Mg4Zn2S3Te3 in P3m1 | HSE06 | calculated minimum direct band gap 2.257 eV | direction-averaged hole mass mh (harmonic mean) 0.350 mₑ
barium tin telluride BaSn2Te3 in No. 164 | HSE06 | calculated minimum direct band gap 0.972 eV
AlAsGa2P2 in No. 25 | HSE06 | calculated minimum direct band gap 2.152 eV
C6H14N2 in No. 14, +1.5% equibiaxial strain in (001) | r2SCAN+D3(BJ) | calculated minimum direct band gap 4.960 eV
intermetallic CsNaInBi in No. 160 | HSE06 | calculated minimum direct band gap 0.987 eV | direction-averaged hole mass mh (harmonic mean) 0.359 mₑ
C2N2S in No. 61, +2% equibiaxial strain in (100) | GW (G0W0@PBE) | calculated minimum direct band gap 6.879 eV
In2MgSe2Te2 in No. 5 | GW (G0W0@HSE06) | calculated minimum direct band gap 2.346 eV
Fr2NaLiSe2 in P-4m2 | r2SCAN | calculated minimum direct band gap 2.460 eV
C11H7AuIN in P-1, at 2 GPa | rVV10 (remark: doubtful: the cell isn't fully relaxed) | calculated minimum direct band gap 2.186 eV
Sr2Sc2O5 in P4/mmm, -2% uniaxial strain along [100] | vdW-DF2 | calculated minimum direct band gap 2.050 eV
barium lead tin oxide BaPbSnO4 in No. 36 | evGW0@r2SCAN | calculated minimum direct band gap 4.396 eV
potassium sodium lanthanum fluoride K2NaLaF6 in No. 87 | DD-PBE0 | calculated minimum direct band gap 11.75 eV
hafnium oxide HfO2 in No. 137, +0.8% [110] uniaxial strain | AK13 | calculated minimum direct band gap 5.443 eV; vs observed: unstrained HfO2 (phase not stated): smallest direct gap 5.9 eV
strontium iron oxide SrFe2O4 in No. 74 | vdW-DF-cx (remark: doubtful: the gap is so narrow that the bands may be crossed or inverted) | calculated minimum direct band gap 0.060 eV
La2SiO5 in C2/c | r2SCAN+SOC | calculated minimum direct band gap 4.497 eV
Mg4S2SeTe in No. 156, -2% equibiaxial strain in (0001) | GW (G0W0@PBE) | calculated minimum direct band gap 2.598 eV
indium sulfide InS in No. 58, +1.5% [100] uniaxial strain | PBEsol+D3 | calculated minimum direct band gap 1.744 eV; vs observed: unstrained InS (orthorhombic, Pnnm): smallest direct gap 2.58 eV (single crystal, 10 K, optical absorption)
C7H9N in No. 43, at a pressure of 1.5 GPa | r2SCAN+D3(BJ) | calculated minimum direct band gap 4.301 eV
SnC in R3m | MGGAC | calculated minimum direct band gap 1.400 eV
Mg4ZnCdO6 in C2, +1% uniaxial strain along [010] | HSE06 | calculated minimum direct band gap 3.992 eV | direction-averaged hole mass mh (harmonic mean) 0.895 mₑ | strain energy 0.725 meV/atom | uniaxial stress (tension positive) 2.486 GPa
BeSe2Te3Zn4 in No. 160 | HSE06 | calculated minimum direct band gap 1.730 eV
GeI4Tl2 in No. 139, constrained to the Cs2GeI4 lattice | GW (G0W0@HSE06) | calculated minimum direct band gap 1.629 eV
TlSe-type GaInSe2, under biaxial strain of +3.6% in the (001) plane, other dimensions fixed | optPBE-vdW | calculated minimum direct band gap 0.235 eV
Lu2Ge2O5 in P-3m1 | SG4 | calculated minimum direct band gap 0.680 eV
B3P2As in Pmm2 | GW (G0W0@PBE) | calculated minimum direct band gap 1.843 eV
intermetallic BaTiIrGa in No. 216 | HSE06 | calculated minimum direct band gap 0.903 eV | direction-averaged hole mass mh (harmonic mean) 0.224 mₑ
Be2BiP3Si2 in No. 5 | PBEsol | calculated minimum direct band gap 0.543 eV
C8H26B2N4 in No. 2 | HISS | calculated minimum direct band gap 6.170 eV
RbKBrI in P4/mmm, +1.6% biaxial strain in the (110) plane | GW (G0W0@LDA) | calculated minimum direct band gap 6.297 eV
1T-HfSe2, [11-20]–[1-100] shear strain: +1.12% | HSE06+D3 | calculated minimum direct band gap 2.148 eV | strain energy 0.134 meV/atom | shear stress component 0.549 GPa; vs observed: unstrained HfSe2 (1T, P-3m1): smallest direct gap 2.02 eV (reflectivity)
C8H6Se2 in P21/c, on the lattice of C8H6S2 | GW (G0W0@PBEsol) | calculated minimum direct band gap 3.887 eV
C6H4F4Br2P2 in P-1, at 1.5 GPa | RS-DDH | calculated minimum direct band gap 4.928 eV